Computed values

With DFT-PBEsol, we obtain for Hf3ZrO8 in Immm, #71 (keeping the ZrTi3O8 lattice) a theoretical smallest direct gap of 4.018 eV.
Calculations on Al2BiLaO6 in P42/mcm, #132 with DFT-PBEsol yield a mean electron effective mass of 0.46 m_e.
With PBE+D4, we obtain for rocksalt magnesium selenide ((111) plane strained biaxially by +2.4%) a volume of 21.4 Å³/atom.
Calculations on Bi4GeTe7 in P-3m1 with DFT-HSE06 yield a theoretical band gap of 0.91 eV. In the lab, it shows a band gap of 0.17 eV (layered, alternating Bi2Te3 quintuple and GeBi2Te4 septuple layers, PbBi4Te7 type, single crystal, 23 K, ARPES).
Calculations on InPdK in F-43m, #216 (at 1.5 GPa) with CHGNet 0.3.0 (machine-learned potential) yield a volume of 27.2 Å³/atom.
With DFT-PBEsol, we obtain for Mg2CaSb2 in P-3m1, #164 a lowest optical phonon at the zone centre (negative if imaginary) of 77.59 cm⁻¹, a mean electronic relative permittivity of 10.74 and a long-wavelength refractive index (mean over directions) of 3.277.
Calculations on VWS3Se in P3m1, #156 with PBE+D3(BJ) yield a net magnetic moment of 0.14 μB/atom.
With vdW-DF, we obtain for Al2PtIr in P4/mmm, #123 a theoretical band gap of 0.00 eV.